Formula & Symmetry & System & Theory & Remark & Result & lab value \\
\hline
Na$_{3}$OCl & Pm$\bar{3}$m & oxygen-site phosphorus, 25% P & PBEsol0 & - & calculated largest spacing between adjacent energy levels near the Fermi level 1.671 eV; calculated gap between the highest occupied and lowest unoccupied levels 0.000 eV; total spin magnetic moment of the cell 1 μ_B; maximum spin magnetic moment on a single atom 0.390 μ_B & - \\
diniobium pentoxide (Nb$_{2}$O$_{5}$) & Pbam & - & HSE06 hybrid DFT & - & calculated largest spacing between adjacent energy levels near the Fermi level 4.011 eV; calculated gap between the highest occupied and lowest unoccupied levels 4.011 eV & Nb2O5 (phase not stated): band gap 3.4 eV (approximate) \\
InGa$_{3}$PAs$_{3}$ & Pm & arsenic-site tellurium (next to 2 Ga and 2 In), 1 in 12 & PBE+D3 & - & calculated largest spacing between adjacent energy levels near the Fermi level 0.458 eV; calculated gap between the highest occupied and lowest unoccupied levels 0.000 eV & - \\
TiSnS$_{3}$Se & P3m1 & neutral antisite sulfur on the tin sublattice, 24-atom cell & PBE0 & - & calculated largest spacing between adjacent energy levels near the Fermi level 1.234 eV; calculated gap between the highest occupied and lowest unoccupied levels 1.234 eV & - \\
ordered Ga$_{0.4}$Al$_{0.6}$As & Cm & - & r2SCAN meta-GGA & - & calculated largest spacing between adjacent energy levels near the Fermi level 1.470 eV; calculated gap between the highest occupied and lowest unoccupied levels 1.470 eV & - \\
willemite-II Si3N4 & I-43d & neutral N interstitial, 28-atom cell & DFT (PBE) & - & calculated largest spacing between adjacent energy levels near the Fermi level 2.103 eV; calculated gap between the highest occupied and lowest unoccupied levels 0.203 eV & undoped Si3N4 (amorphous): band gap 5.0 eV (approximate value) \\
MgCd2ZnSe4 & P1 & - & DFT (PBEsol) & - & calculated largest spacing between adjacent energy levels near the Fermi level 0.978 eV; calculated gap between the highest occupied and lowest unoccupied levels 0.978 eV & - \\
ordered In$_{0.5}$Ga$_{0.5}$N & P3m1 & - & WC & doubtful & calculated largest spacing between adjacent energy levels near the Fermi level 0.433 eV & In0.5Ga0.5N (alloy, wurtzite, P63mc): band gap 1.75 eV (film, 295 K, optical absorption) \\
Mg$_{2}$ZnO$_{3}$ & P$\bar{3}$m1 & neutral antisite magnesium on the zinc sublattice, 24-atom cell & PW91 & - & calculated largest spacing between adjacent energy levels near the Fermi level 3.397 eV; calculated gap between the highest occupied and lowest unoccupied levels 3.397 eV & - \\
InGa$_{3}$Al$_{2}$N$_{6}$ & Cm & neutral antisite nitrogen on the aluminum sublattice (site 1 of 2), 36-atom cell & r2SCAN+D4 & - & calculated largest spacing between adjacent energy levels near the Fermi level 1.193 eV; calculated gap between the highest occupied and lowest unoccupied levels 1.193 eV & - \\
silver manganese phosphate (AgMnPO$_{4}$) & P$\bar{1}$ & phosphorus-site tin (site 1 of 2), 1 in 4 & PBE+U & - & calculated largest spacing between adjacent energy levels near the Fermi level 0.734 eV; calculated gap between the highest occupied and lowest unoccupied levels 0.734 eV & - \\
In$_{3}$Al$_{2}$PAs$_{4}$ & Cm & aluminum-site zinc (site 2 of 2), 1 in 6 & DFT-LDA & - & calculated largest spacing between adjacent energy levels near the Fermi level 0.317 eV; calculated gap between the highest occupied and lowest unoccupied levels 0.000 eV & - \\